Simulation summary

| crystal | symmetry | theory | V/N [Å³ per atom] | experiment |
|---|---|---|---|---|
| Fe₅Tc | P4/mmm, tetragonal | DFT-r2SCAN | 12 | - |
| Y₃CBi | Cmmm, orthorhombic | rev-vdW-DF2 | 24 | - |
| Fe₇Ge₅O₁₈ | P1, triclinic | r2SCAN+U+rVV10 | 10 | - |
| RaNb₂O₁₁P₂ | R3̄c, rhombohedral | DFT-HSE06 | 14 | - |
| Co₄Hf₃Si₄ | Immm, orthorhombic | DFT-r2SCAN | 14 | - |
| L11 PdPt | R-3m | DFT-r2SCAN | 15 | - |
| delafossite YCuO2 | R-3m | DFT-HSE06 | 15 | - |
| β-Nb₂C | P3̄1m, trigonal | DFT-r2SCAN | 14 | - |
| InSr₃P₃ | Pnma, orthorhombic | r2SCAN+rVV10 | 27 | volume 27.47 Å³/atom (diffraction) |
| hexagonal InMnO₃ | P6₃cm, hexagonal | r2SCAN+U | 12 | - |
| rock-salt GeTe | - | r2SCAN+rVV10 | 26 | volume 27.16 Å³/atom (diffraction) |
| Ca₂Na₅ | R3̄m, rhombohedral | DFT-r2SCAN | 40 | - |
| TaMgLaCaO₆ | Pc, monoclinic | DFT-HSE06 | 12 | - |
| Bi2NiO6 | P42/mnm | r2SCANh | 12 | - |
| InSe | R3m, rhombohedral | HSE06+D3 | 28 | - |
| Mn₇P₆O₂₄ | P1̄, triclinic | r2SCAN+U | 12 | - |
| Ga₂BaGeS₆ | P1, triclinic | DFT-HSE06 | 24 | - |
| Zn₂HgMg₂Se₅ | I4̄m2, tetragonal | r2SCANh | 25 | - |
| AlYSe₃ | Pm, monoclinic | r2SCAN+rVV10 | 28 | - |
| SrTlCl₃ | Pnma, orthorhombic | r2SCAN+rVV10 | 31 | - |
| AlInAg₂Se₄ | I4̄, tetragonal | DFT-r2SCAN | 26 | - |
| Ni₂LaSi | R3̄m, rhombohedral | DFT-r2SCAN | 17 | volume 17.63 Å³/atom (293 K, diffraction) |
| antiperovskite Co3SnC | Pm-3m | DFT-r2SCAN | 11 | - |
| Na₂SnC₄O₈ | C2/c, monoclinic | DFT-r2SCAN | 13 | volume 12.73 Å³/atom (diffraction) |
| TiAlN₂ | R3̄m, rhombohedral | DFT-r2SCAN | 9 | - |
| Nb₄TlO₅F | P4/mmm, tetragonal | DFT-r2SCAN | 13 | - |
| hexagonal Li2O2 | P63/mmc | DFT-HSE06 | 8 | volume 8.37 Å³/atom (diffraction) |
| MnLaPN | P4/nmm, tetragonal | DFT-r2SCAN | 15 | - |
| NbKSI₄ | C2, monoclinic | DFT-HSE06 | 41 | - |
| Hf3Ge | P42/n | DFT-r2SCAN | 20 | - |
| SnCdAg₂SeS₃ | P1, triclinic | HSE06+D3 | 24 | - |
| GeSi₂O₆ | C2, monoclinic | DFT-r2SCAN | 13 | - |